compound  symmetry  case  method  remark  result  measured
Ta2O5  Pmmn, no. 59  Mo_{Ta} defect, dopant: Mo, 25%  PBEsol  doubtful: the moment doesn't fit the electron count, so bands are partly filled on this k-mesh  net spin moment of the cell 0.758 μB; largest spin moment on one atom 0.700 μB  -
AgGaSbCl  R3m, no. 160  V_{Ag}⁰ defect, supercell size: 28 atoms  PBE  -  mean outward shift of the defect site's first shell of neighbours 0.048 Å; largest shift of a host atom 0.303 Å  -
(0 1 0)-oriented TaW2Mo surface  Cmm2, no. 35  4.5-Å-thick slab  PBEsol  -  surface energy 3.2 J/m²  -
MoWO6  P4mm, no. 99  -  r²SCAN  -  calculated widest gap near the Fermi level 0.474 eV; calculated gap between filled and empty levels 0.474 eV  -
Zn2SeTe  R3m, no. 160  Te_{Se}⁰ defect, 28-atom cell, μi = μi(pure element)  r²SCAN  -  formation energy 0.5 eV  -
(11-20)-oriented Al2PAs surface  R3m, no. 160  5.9-Å-thick slab  HSE06@PBE  -  calculated band gap 1.0 eV  -
CsRb3F4  Pm-3m, no. 221  -  AM05  -  calculated band gap 5.4 eV  -
Sn3SSe5  Cm, no. 8  -  rev-vdW-DF2  doubtful: it includes the strain energy of another functional's geometry  formation energy -0.4 eV per atom  -
alpha-Ti  P63/mmc  (0001) surface, 16.2 Å film  r²SCAN  -  work function 4.5 eV  work function 4.6 eV ((0001) face)
NbMo3N4  P-6m2, no. 187  -  RPBE  -  density of states within about 0.4 eV of the Fermi level 0.353 states/eV per atom  -
(0 1 0)-oriented Ni4GeSi surface  Pmn2_1, no. 31  15.0-Å-thick slab  BLYP  doubtful: it includes the strain energy of another functional's geometry  surface energy 1.1 J/m²  -
RuCo2NiSi8  P4/mmm  -  PBEsol  -  density of states within about 0.4 eV of the Fermi level 0.364 states/eV per atom  -
YAl2InN4  Pmmm, no. 47  -  PBEsol  -  volume 11 Å³ per atom  -
Na4BrCl3  Pm-3m, no. 221  -  PBE  -  transverse speed of sound in a polycrystal 2.376 km/s; elastic Debye temperature 271.9 K  -
MnCo  P-6m2, no. 187  -  PBEsol  -  density of states within about 0.2 eV of the Fermi level 1.305 states/eV per atom; mean Fermi velocity 3.153 10⁵ m/s  -
NbO2  I4_1/a, no. 88  H_{i}⁰ defect, 24-atom cell, Nb-rich growth conditions  PET-OMat-S (machine-learned potential)  -  formation energy 0.7 eV  -
Ge3N4  -  (0001) slab, thickness ~8 Å, P replacing the outermost N atoms  PBE0@PBE  -  ionization potential 7.0 eV  -
Ga3ScAl2N6  P31m, no. 157  Sc_{Al}⁰ defect, supercell size: 36 atoms  PBE  -  calculated widest gap near the Fermi level 2.675 eV; calculated gap between filled and empty levels 2.675 eV  -
Li2PtH4  I4/mmm, no. 139  -  r²SCAN  -  mean electron effective mass 0.37 electron masses  -
BiSbI2Br4  -  2D slab  PBE  -  ionization potential 6.6 eV  -
ScFeCl6  -  2D slab  r²SCAN  -  mean in-plane Young's modulus of the sheet 22.19 N/m; largest spin moment on one atom 4.002 μB  -
(10-10)-oriented ReRu surface  R-3m, no. 166  6.3-Å-thick slab  vdW-DF-C09  -  work function 4.5 eV  -
Hf2Ti4C3N3  Cm  -  r²SCAN  -  lattice constant a 10.29 Å; lattice constant b 3.109 Å; lattice constant c 8.798 Å  -
Pd2Si  I4/mmm, no. 139  Cd_{Pd} defect, +1.5% biaxial strain in the (001) plane, 1/16 doping  PET-MAD-S 1.6 (machine-learned potential)  -  substitution energy 2.1 eV  -
Hg2Al3InSe8  C2, no. 5  -  PBEsol  -  density 5.615 g/cm³; mean distance to the nearest neighbour 2.458 Å; lattice constant a 8.109 Å; lattice constant b 11.04 Å; lattice constant c 8.113 Å; β of the conventional cell 90.00 °  -
ScGe2SbTe5  P3m1  -  LDA  -  calculated widest gap near the Fermi level 0.427 eV; calculated gap between filled and empty levels 0.427 eV  -
Hf2TiC3  P-3m1, no. 164  -  PBEsol  -  lowest optical phonon at the zone centre (negative if imaginary) 128.1 cm⁻¹  -
(11-20)-oriented In3Ga2P3As2 surface  R3m, no. 160  4.1-Å-thick slab  r²SCAN+D3(BJ)  -  ionization potential 5.5 eV  -
CuPt-ordered GaInAs2  R3m  (11-20) surface, 4.2 Å film  PBEsol  -  ionization potential 5.2 eV  -
ScGe2SbS5  P3m1, no. 156  2D slab, 1-layer-thick film  rev-vdW-DF2  -  cleavage energy 0.4 J/m²  -
In2AlGaS6  P1  -  LDA  -  hole mass (harmonic mean over directions) 1.248 m_e  -
(0 1 0)-oriented orthorhombic PtSi surface  Pnma, no. 62  3.6-Å-thick slab  r²SCAN  -  calculated band gap 0.0 eV  bulk PtSi (B31, Pnma): band gap 0 eV (a metal, no gap)